Computed values

compound; space group; system; functional; result; experiment
SnPt2O6; C2/m; sheet, 2 layers; HISS+SOC; "calculated smallest direct gap 4.634 eV; hole mass (harmonic mean over directions) 2.360 m_e"; -
trigonal GaAl2N3 (10-10); P31m; 14.1 Å slab; sX-LDA; calculated smallest direct gap 3.514 eV; GaAl2N3 (alloy, P63mc): band gap 4.87 eV (film, optical transmittance and reflectance)